Computed values

crystal; symmetry; system; theory; remark; calculated band gap [eV]; expt.
CaMg2PBi; P3m1; -; DFT-r2SCAN; -; 0.96; -
α-quartz silica; P3_121; -; GW (G0W0@PBE); -; 8.83; band gap = 9.0 eV (quartz, approximate)
Co2Ag2Al3; Cm; +1% uniaxial strain along [001]; DFT-PBE; -; 0.00; -
ScAl3O6; R3; -; DFT (LDA); -; 4.97; -
WZrSeTe3; P3m1; uniaxial strain ∥ [1-100]: -2.25%; WC; -; 0.00; -
anti-CdCl2-type cesium oxide; R-3m; biaxially strained by -2.25% in the (0001) plane; RPBE; doubtful: it relaxed to a cell whose proportions differ from the given one's by over 8%; 0.34; unstrained Cs2O (R-3m): band gap = 2.0 eV
rhombohedral barium titanate; -; biaxially strained by +1% in the (0001) plane; RPBE; -; 2.41; BaTiO3 (P4mm): band gap = 3.3 eV (n-type)
ordered Sc0.5In0.5N; P4/mmm; uniaxial strain ∥ [001]: +1%; GW (G0W0@PBE); -; 1.34; -
ordered Mg0.5Zn0.5O; P3m1; at 10 GPa; GW (G0W0@PBE); -; 3.68; Mg0.5Zn0.5O (alloy): band gap = 4.5 eV (film)
LiAlAs2O7; C2; -; GW (G0W0@PBE); -; 5.70; -
ZnSnS2; P-6m2; -; HSE06@PBE; -; 1.28; -
zinc-blende aluminum antimonide; -; -; GW (G0W0@PBE); -; 1.73; band gap = 1.58 eV (indirect)
Zr4HgGeC2; P-6m2; -; r2SCAN+rVV10; -; 0.00; -
monoclinic HfO2; P21/c; -; DFT-r2SCAN; -; 4.59; band gap = 5.9 eV
Pb3Ti2SnO9; P4/mmm; -; DFT-PBE; -; 1.75; -
Ir3In; Pm-3m; -; rev-vdW-DF2; -; 0.00; -
In3GaTe2Se2; F222; +1% biaxial strain in the (100) plane; DFT-PBE; doubtful: the gap is so narrow that the bands may be crossed or inverted; 0.11; -
6H-SiC; P63mc; +1.5% biaxial strain in the (0001) plane; revPBE; -; 1.95; unstrained SiC (6H, P63mc): band gap = 2.86 eV (298 K, indirect)
HfSn3Se8; I-42m; -; DFT-PBE; -; 0.00; -
K; Fm-3m; -; PBE+D3(BJ); -; 0.00; K (Im-3m): band gap = 0 eV (a metal, no gap)
La2NiZnO6; R-3; -; DFT-HSE06; -; 2.01; -
monoclinic silver telluride; -; biaxially strained by +4.5% in the (001) plane, cell otherwise fixed; DFT-PBE; doubtful: the gap is so narrow that the bands may be crossed or inverted; 0.04; unstrained Ag2Te (P21/c): band gap = 0.05 eV
Zn2STe; P3m1; -; DFT-PBEsol; -; 0.23; ZnS0.5Te0.5 (alloy): band gap = 2.36 eV
In2AlAs3; I-4m2; biaxially strained by -2.4% in the (110) plane; HSE06@PBE; -; 0.76; -
yttrium nickel borocarbide; I4/mmm; biaxially strained by -1.5% in the (110) plane; DFT-PBE; -; 0.00; unstrained YNi2B2C (I4/mmm): band gap = 0 eV (a metal, no gap)
ordered Cd0.75Zn0.25Se; P3m1; biaxially strained by -2.25% in the (0001) plane, cell otherwise fixed; PBE+D3(BJ); -; 0.70; -
cubic gallium antimonide; -; -; rSCAN; -; 0.36; band gap = 0.72 eV (zinc blende, 300 K, optical absorption)
Ga8Te2Se5S; P3m1; under uniaxial strain of -1.5% in the [11-20] direction, other dimensions fixed; HSE06@PBE; -; 0.95; -
Pb2FeI6; Fm-3m; -; DFT (LDA); -; 0.00; -
magnesium titanate; Cm; -; DFT (LDA); -; 2.58; MgTiO3 (geikielite, R-3): band gap = 3.7 eV
HfZrO4; P-4m2; -; rSCAN; -; 4.77; -
15R-zinc sulfide; R3m; -; revTPSS; -; 2.31; ZnS (β, F-43m): band gap = 3.66 eV